Benchmark for UCo4B4 (P42/nmc)

### Volume
| source | value | notes |
|---|---|---|
| DFT (PBE) | 9.68 Å³/atom | calculated |
| DFT (r2SCAN) | 9.75 Å³/atom | calculated |
| measured | 10.16 Å³/atom | diffraction |

### Density
| source | value | notes |
|---|---|---|
| DFT (r2SCAN) | 9.78 g/cm³ | calculated |
| DFT (PBE) | 9.85 g/cm³ | calculated |
| measured | 9.39 g/cm³ | CeCo4B4 type, X-ray diffraction |